Al1 B2 In1 P4 (space group No. 25), under 5 GPa
functional: GGA-PBEsol
lowest zone-centre optic mode frequency (negative when imaginary): 71.31 cm^-1

Ge1 Sc3 Se2 (space group No. 71), under uniaxial strain of +3% in the [100] direction, other dimensions fixed
functional: r2SCAN meta-GGA
lowest zone-centre optic mode frequency (negative when imaginary): 112.5 cm^-1

C1 N1 (space group No. 58), -4.5% biaxial strain parallel to (010), zero out-of-plane strain
functional: GGA-PBEsol
lowest zone-centre optic mode frequency (negative when imaginary): 376.3 cm^-1

Au1 Ca2 Pd3 (space group No. 166)
functional: r2SCAN meta-GGA
lowest zone-centre optic mode frequency (negative when imaginary): 55.20 cm^-1

ordered ScTe0.5S0.5 (space group No. 160), (11-20) biaxial strain, ε = -2%
functional: r2SCAN meta-GGA
lowest zone-centre optic mode frequency (negative when imaginary): 147.5 cm^-1

Ag2 Mg1 Se4 Zr1 (space group No. 121)
functional: r2SCAN meta-GGA
lowest zone-centre optic mode frequency (negative when imaginary): 30.63 cm^-1

ordered AgTe0.25S1.75 (space group No. 1), (001) biaxial strain, ε = +2.4%
functional: GGA-PBEsol
lowest zone-centre optic mode frequency (negative when imaginary): 28.17 cm^-1

Ga1 La1 Ni2 (space group No. 166)
functional: r2SCAN meta-GGA
lowest zone-centre optic mode frequency (negative when imaginary): 78.16 cm^-1

Ag1 Rh1 S2 (space group No. 156)
functional: SevenNet-l3i5 (machine-learned potential)
lowest zone-centre optic mode frequency (negative when imaginary): -38.36 cm^-1

Sb1 Ti1 V2 (space group No. 40)
functional: PET-OMat-S (machine-learned potential)
lowest zone-centre optic mode frequency (negative when imaginary): 103.5 cm^-1

Na3TaS4 (space group P-43m)
functional: SOGGA
lowest zone-centre optic mode frequency (negative when imaginary): 43.28 cm^-1
mean high-frequency relative permittivity: 2.319
n_∞ (orientational average): 1.523
birefringence (n_e − n_o): 0.000

Ga2 In2 S3 Se1 (space group No. 8), +3% biaxial strain parallel to (100), zero out-of-plane strain
functional: rVV10
lowest zone-centre optic mode frequency (negative when imaginary): 50.16 cm^-1

lonsdaleite Ge, -2% uniaxial strain parallel to [1-100]
functional: MACE-MPA-0 (machine-learned potential)
lowest zone-centre optic mode frequency (negative when imaginary): 74.04 cm^-1

Mn1 Ni1 Pt1 Sc1 (space group No. 216), lattice parameters set to ScMnRhPt values
functional: HSE06 hybrid DFT
lowest zone-centre optic mode frequency (negative when imaginary): 122.0 cm^-1

Cs4H3F (space group I4/mmm)
functional: r2SCAN meta-GGA
lowest zone-centre optic mode frequency (negative when imaginary): 33.88 cm^-1

In3Ga3As4Bi2 (space group P3m1)
functional: GGA-PBEsol
lowest zone-centre optic mode frequency (negative when imaginary): 18.37 cm^-1

ordered SnS0.25Se1.75 (space group No. 156)
functional: rVV10
lowest zone-centre optic mode frequency (negative when imaginary): 16.55 cm^-1

wakefieldite (YVO4), -4.5% biaxial strain parallel to (001), zero out-of-plane strain
functional: r2SCAN meta-GGA
lowest zone-centre optic mode frequency (negative when imaginary): -107.3 cm^-1
mean high-frequency relative permittivity: 4.128
n_∞ (orientational average): 2.032
birefringence (n_e − n_o): 0.179
observed: unstrained YVO4 (I41/amd): refractive index = 1.97 (at 800 nm); unstrained YVO4 (tetragonal, I41/amd): size of the birefringence = 0.23 (single crystal, at 589 nm)

As1 Nb1 P1 Ta1 (space group No. 7), (010) biaxial strain, ε = +0.5%
functional: SOGGA
lowest zone-centre optic mode frequency (negative when imaginary): 116.2 cm^-1

Cu1 Li5 O4 (space group No. 12), -1.5% biaxial strain parallel to (100), zero out-of-plane strain
functional: GGA-PBEsol
lowest zone-centre optic mode frequency (negative when imaginary): 243.7 cm^-1

CsRb2P (space group Fm-3m)
functional: HSE12s
lowest zone-centre optic mode frequency (negative when imaginary): 58.98 cm^-1

SC16 GaAs (space group Pa-3), +3% uniaxial strain along [001], other dimensions held
functional: GFN1-xTB (tight binding)
lowest zone-centre optic mode frequency (negative when imaginary): 50.87 cm^-1

Si-III, (001) biaxial strain, ε = -3%
functional: r2SCAN meta-GGA
remark: metallic, and in good metals electrons carry most of the heat; the lattice part leaves out scattering by electrons, so may be too high
lowest zone-centre optic mode frequency (negative when imaginary): 168.3 cm^-1
lattice thermal conductivity at 300 K, averaged over x, y and z: 24.31 W m-1 K-1
average lattice thermal conductivity of the isotopically pure crystal at 300 K: 24.89 W m-1 K-1
observed: unstrained Si (Ia-3): thermal conductivity = 20 W/(m K) (polycrystal, 300 K, measured total)

La1 Si1 Zn1 (space group No. 187), (0001) biaxial strain, ε = +1%
functional: DFT-LDA
lowest zone-centre optic mode frequency (negative when imaginary): 109.9 cm^-1

Pd2CuSn4 (space group R-3m), +1.8% shear strain between [0001] and [1-100]
functional: r2SCAN meta-GGA
lowest zone-centre optic mode frequency (negative when imaginary): 49.29 cm^-1

RbKNaAs (space group P63mc)
functional: r2SCAN meta-GGA
lowest zone-centre optic mode frequency (negative when imaginary): 44.62 cm^-1

Ge2 La2 Se1 (space group No. 166), under 6 GPa
functional: PET-OMAD-S (machine-learned potential)
lowest zone-centre optic mode frequency (negative when imaginary): 100.1 cm^-1

Sr2ZnIn3 (space group Cm)
functional: GGA-PBEsol
lowest zone-centre optic mode frequency (negative when imaginary): 64.43 cm^-1
electron-phonon coupling strength λ: 0.316
mean free path l_e of conduction electrons at 300 K: 8.079 nm

ordered Hg0.5Mg0.5Se (space group No. 26), +3.6% biaxial strain parallel to (001), zero out-of-plane strain
functional: HSE06 hybrid DFT
lowest zone-centre optic mode frequency (negative when imaginary): 25.79 cm^-1

Cd1 La1 Zn1 Zr1 (space group No. 139)
functional: r2SCAN meta-GGA
lowest zone-centre optic mode frequency (negative when imaginary): 45.94 cm^-1

CaAg3Ga2 (space group Cmmm)
functional: HISS
lowest zone-centre optic mode frequency (negative when imaginary): 54.39 cm^-1

Au1 F5 Rb2 (space group No. 123)
functional: GGA-PBEsol
lowest zone-centre optic mode frequency (negative when imaginary): -44.78 cm^-1